## cubic Na$_2$CaBr$_4$ (space group Fd-3m, #227)
PBE results
density: 2.86 g/cm³
energy above competing phases: 63 meV/atom
cohesive energy: 3.10 eV/atom

## orthorhombic MgCoNi$_5$Ge (space group Immm, #71)
r²SCAN results
largest atomic moment: 1.73 μB
magnetisation: 0.38 T
size of the spin polarisation at Fermi level: 65 %
lead of parallel spins over the best other order: 102.1 meV per magnetic atom

## tetragonal CsMg$_4$P$_3$ (space group P4/mmm, #123)
HSE06 results
computed least direct gap: 2.11 eV

## orthorhombic TiBi$_2$ (space group Fddd, #70)
r²SCAN results
formation energy: -0.16 eV per atom

## cubic Cu (space group Fm-3m, #225)
PBE results
volume: 11.9 Å³ per atom
experiment: volume = 11.83 Å³/atom (diffraction)

## tetragonal BaPb$_2$BrF$_5$ (space group P4/nmm, #129)
r²SCAN results
density: 6.99 g/cm³
energy above competing phases: -27 meV/atom
cohesive energy: 4.39 eV/atom

## tetragonal Sc$_4$GaTe$_2$ (space group I4/mcm, #140)
PBE results
formation energy: -0.80 eV per atom

## KYS2 (space group R-3m)
HSE06 results
computed least direct gap: 4.10 eV

## trigonal La$_2$PdTe$_3$ (space group P3m1, #156)
PBE results
density: 5.71 g/cm³
energy above competing phases: 55 meV/atom
cohesive energy: 4.54 eV/atom

## tetragonal BaIr$_2$P$_2$ (space group I4/mmm, #139)
r²SCAN results
formation energy: -0.98 eV per atom

## LiMnP (space group Pnma)
HSE06 results
computed least direct gap: 1.77 eV
density: 3.20 g/cm³
experiment: LiMnP (LiMnP type, P4/nmm): density = 3.05 g/cm³ (measured density)

## cubic Hg (space group Fd-3m, #227)
PBE results
magnetic moment: 0.00 μB per atom

## trigonal CdBr$_2$ (space group P-3m1, #164)
HSEsol results
computed band gap: 4.11 eV
experiment: CdBr2 (R-3m): band gap = 4.5 eV

## orthorhombic Be$_3$AsP (space group I2$_1$2$_1$2$_1$, #24)
r²SCAN results
formation energy: -0.25 eV per atom

## Cs2Ta(O2)F5 (space group P1)
r2SCAN+rVV10 results
computed least direct gap: 4.13 eV

## trigonal NaLi$_5$(CO$_3$)$_3$ (space group P3$_1$, #144)
HSE06 results
density: 2.25 g/cm³
energy above competing phases: 22 meV/atom

## tetragonal Ba$_2$Mg$_4$PtHg$_3$ (space group P4mm, #99)
r²SCAN results
density: 7.23 g/cm³
cohesive energy: 2.30 eV/atom
states at Fermi level: 0.65 per eV per atom

## triclinic Tl$_4$SnSe$_2$S$_2$ (space group P-1, #2)
HSE06 results
computed band gap: 1.75 eV

## rhombohedral CrMoF$_6$ (space group R-3, #148)
r²SCAN results
density: 4.24 g/cm³
energy above competing phases: -6 meV/atom
cohesive energy: 4.66 eV/atom

## AlNbN2 (space group P63/mmc)
r²SCAN results
volume: 9.4 Å³ per atom

## Ta2BAs (space group P63/mmc)
PBE results
density: 12.50 g/cm³
energy above competing phases: -5 meV/atom
cohesive energy: 7.06 eV/atom
states at Fermi level: 0.22 per eV per atom

## LaPt2Al (space group Cmcm)
PBEsol results
volume: 20.1 Å³ per atom

## rhombohedral MgTa$_3$C$_4$ (space group R-3m, #166)
r²SCAN results
density: 11.28 g/cm³
cohesive energy: 7.43 eV/atom
states at Fermi level: 0.255 per eV per atom

## trigonal RbAlMo$_2$O$_8$ (space group P-3, #147)
r²SCAN results
volume: 16.5 Å³ per atom